Simulation summary

Task: estimate the r2SCAN+rVV10 result for tetragonal rhenium trioxide (ReO$_3$) (P4/mmm).
Answer: density of states within about 0.4 eV of the Fermi level 0.217 states/eV per atom and energy relative to the Pm-3m structure -3.11 meV/atom

Task: estimate the HISS result for TaNbC (Cm).
Answer: density of states within about 0.4 eV of the Fermi level 0.290 states/eV per atom and energy of mixing from Nb2C and Ta2C in the P-31m structure -3.689 meV/atom

Task: estimate the HISS result for monoclinic Co1 Nb5 (P2/m).
Answer: density of states within about 0.4 eV of the Fermi level 0.685 states/eV per atom

Q: What does r²SCAN give for monoclinic Al3 Hf1 N3 Zr5 (Cm)?
A: The density of states within about 0.4 eV of the Fermi level is 0.376 states/eV per atom.

Q: What does PBEsol give for orthorhombic Mo9 Ti2 V1 (Immm)?
A: The density of states within about 0.4 eV of the Fermi level is 0.679 states/eV per atom, the shear modulus (Hill average) is 90.07 GPa, the Young's modulus (Hill average) is 240.7 GPa, the highest zone-centre vibration of the computed cell is 301.9 cm⁻¹, the energy of mixing from VMo3 and TiMo3 in the Fm-3m structure is -3.517 meV/atom and the Poisson's ratio (Hill average) is 0.336.

Task: estimate the LDA result for hexagonal Au3 V4 (P6/mmm).
Answer: density of states within about 0.4 eV of the Fermi level 1.334 states/eV per atom

Q: What does HISS give for monoclinic Hf1 Ni6 Sc3 Zr2 (C2/m) ((001) plane strained biaxially by +1%)?
A: The density of states within about 0.4 eV of the Fermi level is 0.481 states/eV per atom, the energy relative to the unstrained cell is 1.467 meV/atom and the mean in-plane stress, positive in tension is 1.546 GPa.

Task: estimate the r²SCAN result for BaCa3Zn4Ge4 (C2/m) (-1.6% uniaxial strain along [001]).
Answer: density of states within about 0.4 eV of the Fermi level 0.198 states/eV per atom, energy relative to the unstrained cell 2.461 meV/atom and uniaxial stress, positive in tension -2.138 GPa

Task: estimate the LDA result for trigonal C2 Ta1 W1 (P-3m1) (fixed TiTaC$_2$ cell).
Answer: density of states within about 0.4 eV of the Fermi level 0.385 states/eV per atom

Q: What does LDA give for monoclinic La6 S1 Sb3 Se2 (C2/m)?
A: The density of states within about 0.4 eV of the Fermi level is 0.475 states/eV per atom.

Experimentally, unstrained Ga4 Mn1 (cubic PtHg4 type, Im-3m) has an ordered moment of 0.8 μB (for Mn, 1.5 K, neutron powder diffraction).
Q: What does rMS-RPBEl give for cubic Ga4 Mn1 (Im-3m) ((111) plane strained biaxially by -1%)?
A: The density of states within about 0.4 eV of the Fermi level is 0.266 states/eV per atom and the largest spin moment on one atom is 1.509 μB.

Q: What does r²SCAN give for monoclinic Cd2 Hg1 S2 Sn1 Te2 (Cm)?
A: The density of states within about 0.4 eV of the Fermi level is 0.095 states/eV per atom.